Simulation summary

1. CaGeN2 [I-42d]: DFT-r2SCAN ρ 4.45 g cm⁻³, formation energy ΔE$_{cp}$ relative to the most competing phases 7 meV per atom, cohesive energy per atom 4.68 eV/atom
2. thulium vanadate (TmVO$_{4}$) [I4$_{1}$/amd]: DFT-r2SCAN average volume per atom 12.8 Å^3/atom [observed: volume 12.66 Å³/atom (diffraction)]
3. Ni2HfGa [Fm-3m], (110) surface: DFT-r2SCAN r2SCAN-calculated energy of nondissociative adsorption of NH$_{3}$ -1.37 eV
4. Ba1 O6 Pa1 Ta1 [P312]: DD-r2SCANH with spin-orbit coupling excess of the smallest direct bandgap over the fundamental bandgap at the DD-r2SCANH level 0.07 eV